Computed values

We ran DFT (r2SCAN) on Li2Fe(CO3)2 [P21/c] and found that its maximum on-site magnetic moment is 3.39 Bohr magnetons, its μ_0M is 0.00 T and its ferromagnetic stabilization energy relative to the lowest competing magnetic order is -4 meV per magnetic atom. We ran r²SCAN+U on orthorhombic CaMoO3 and found that its maximum on-site magnetic moment is 1.02 Bohr magnetons, its μ_0M is 0.00 T and its ferromagnetic stabilization energy relative to the lowest competing magnetic order is -62.4 meV per magnetic atom. We ran DFT (r2SCAN) on Mn2VGa [P4/mmm] and found that its maximum on-site magnetic moment is 3.30 Bohr magnetons, its μ_0M is 0.84 T and its spin polarization ratio at the Fermi energy (absolute value) is 66 %. Experimentally, Mn2VGa (Fm-3m) has an ordered moment of -1.28 μB (for Mn, 295 K, neutron diffraction at room temperature). Experimentally, Mn2VGa (L21, Fm-3m) has a saturation moment per atom of 0.47 μB (at 4.2 or 5 K). We ran r²SCAN+rVV10 on V5Ge [No. 131] (remark: the magnetic order is undecided) and found that its maximum on-site magnetic moment is 0.07 Bohr magnetons, its μ_0M is 0.03 T, its spin polarization ratio at the Fermi energy (absolute value) is 1 % and its ferromagnetic stabilization energy relative to the lowest competing magnetic order is 0.0 meV per magnetic atom. When Fe6Ge5 [No. 12] is calculated with DFT (r2SCAN), the maximum on-site magnetic moment is 2.51 Bohr magnetons, the μ_0M is 1.03 T, the spin polarization ratio at the Fermi energy (absolute value) is 17 % and the ferromagnetic stabilization energy relative to the lowest competing magnetic order is 20 meV per magnetic atom. When KV3Se3 [No. 11] is calculated with DFT (r2SCAN) (remark: the magnetic order is undecided), the maximum on-site magnetic moment is 1.68 Bohr magnetons, the μ_0M is 0.00 T and the spin polarization ratio at the Fermi energy (absolute value) is 0.00 %. When tetragonal CrB [No. 141] is calculated with DFT (r2SCAN) (remark: the magnetic order is undecided), the maximum on-site magnetic moment is 0.45 Bohr magnetons, the μ_0M is 0.00 T, the spin polarization ratio at the Fermi energy (absolute value) is 0.00 % and the ferromagnetic stabilization energy relative to the lowest competing magnetic order is -2 meV per magnetic atom. We ran DFT (r2SCAN) on YCo2GaC [No. 63] and found that its maximum on-site magnetic moment is 0.66 Bohr magnetons, its μ_0M is 0.00 T, its spin polarization ratio at the Fermi energy (absolute value) is 0.00 % and its ferromagnetic stabilization energy relative to the lowest competing magnetic order is -8 meV per magnetic atom. When CuVF6 [P-1] is calculated with r²SCAN+U, the maximum on-site magnetic moment is 0.81 Bohr magnetons, the μ_0M is 0.00 T and the ferromagnetic stabilization energy relative to the lowest competing magnetic order is -16 meV per magnetic atom. When La3Co2Sn7 [No. 65] is calculated with DFT (r2SCAN), the maximum on-site magnetic moment is 0.71 Bohr magnetons, the μ_0M is 0.05 T, the spin polarization ratio at the Fermi energy (absolute value) is 26 % and the ferromagnetic stabilization energy relative to the lowest competing magnetic order is 7 meV per magnetic atom. When Fe3Co3Ga2 [No. 47] is calculated with OFR2, the maximum on-site magnetic moment is 2.75 Bohr magnetons, the μ_0M is 1.41 T, the spin polarization ratio at the Fermi energy (absolute value) is 20 % and the ferromagnetic stabilization energy relative to the lowest competing magnetic order is 66 meV per magnetic atom. We ran r²SCAN+U on Ba3VO5 [No. 140] (remark: the magnetic order is undecided) and found that its maximum on-site magnetic moment is 0.71 Bohr magnetons, its μ_0M is 0.00 T and its ferromagnetic stabilization energy relative to the lowest competing magnetic order is -0.1 meV per magnetic atom. We ran DFT (r2SCAN) on LiFe3Ni12 [No. 123] and found that its maximum on-site magnetic moment is 3.17 Bohr magnetons, its μ_0M is 1.16 T, its spin polarization ratio at the Fermi energy (absolute value) is 45 % and its ferromagnetic stabilization energy relative to the lowest competing magnetic order is 14 meV per magnetic atom. When Cu2MnI4 [I-42m] is calculated with HSEsol, the maximum on-site magnetic moment is 4.49 Bohr magnetons, the μ_0M is 0.00 T and the ferromagnetic stabilization energy relative to the lowest competing magnetic order is -1 meV per magnetic atom. We ran r²SCAN+U on CrMoF6 [No. 148] and found that its maximum on-site magnetic moment is 2.38 Bohr magnetons, its μ_0M is 0.00 T and its ferromagnetic stabilization energy relative to the lowest competing magnetic order is -8 meV per magnetic atom. When Heusler Co2TiSn [Fm-3m] is calculated with DFT (r2SCAN), the maximum on-site magnetic moment is 1.25 Bohr magnetons, the μ_0M is 0.42 T, the spin polarization ratio at the Fermi energy (absolute value) is 100 % and the ferromagnetic stabilization energy relative to the lowest competing magnetic order is 123 meV per magnetic atom. In experiments on it, the ordered moment is 1.03 μB (for Co, Moment per Co) and the saturation moment per atom is 0.482 μB (L2_1). When Ca2YMn3O9 [No. 62] is calculated with r²SCAN+U (remark: the magnetic order is undecided), the maximum on-site magnetic moment is 3.02 Bohr magnetons, the μ_0M is 0.73 T, the spin polarization ratio at the Fermi energy (absolute value) is 100 % and the ferromagnetic stabilization energy relative to the lowest competing magnetic order is 3 meV per magnetic atom. We ran DFT (r2SCAN) on Mn3Si2Se6 [P-31c] and found that its maximum on-site magnetic moment is 4.44 Bohr magnetons, its μ_0M is 0.24 T and its ferromagnetic stabilization energy relative to the lowest competing magnetic order is -50 meV per magnetic atom. When Gd3InO6 [No. 148] is calculated with DFT (r2SCAN), the maximum on-site magnetic moment is 6.85 Bohr magnetons, the μ_0M is 0.00 T and the ferromagnetic stabilization energy relative to the lowest competing magnetic order is -4 meV per magnetic atom. We ran DFT (r2SCAN) on NiRh3 [No. 139] and found that its maximum on-site magnetic moment is 0.95 Bohr magnetons, its μ_0M is 0.39 T, its spin polarization ratio at the Fermi energy (absolute value) is 33 % and its ferromagnetic stabilization energy relative to the lowest competing magnetic order is 66 meV per magnetic atom. When Fe2Pt [I41/amd] is calculated with DFT (r2SCAN), the maximum on-site magnetic moment is 3.14 Bohr magnetons, the μ_0M is 1.85 T, the spin polarization ratio at the Fermi energy (absolute value) is 60 % and the ferromagnetic stabilization energy relative to the lowest competing magnetic order is 78 meV per magnetic atom. When orthorhombic LaCrO3 is calculated with DFT (r2SCAN), the maximum on-site magnetic moment is 2.33 Bohr magnetons, the μ_0M is 0.00 T and the ferromagnetic stabilization energy relative to the lowest competing magnetic order is -80 meV per magnetic atom. In the lab, LaCrO3 (Pnma) shows an ordered moment of 2.45 μB (for Cr, 4.2 K). We ran r²SCAN+U on Y2Cu2O5 [No. 33] (remark: the magnetic order is undecided) and found that its maximum on-site magnetic moment is 0.67 Bohr magnetons, its μ_0M is 0.00 T and its ferromagnetic stabilization energy relative to the lowest competing magnetic order is 0.0 meV per magnetic atom. When Sc2V3O8 [No. 12] is calculated with DFT (r2SCAN), the maximum on-site magnetic moment is 1.38 Bohr magnetons, the μ_0M is 0.00 T and the ferromagnetic stabilization energy relative to the lowest competing magnetic order is -15 meV per magnetic atom.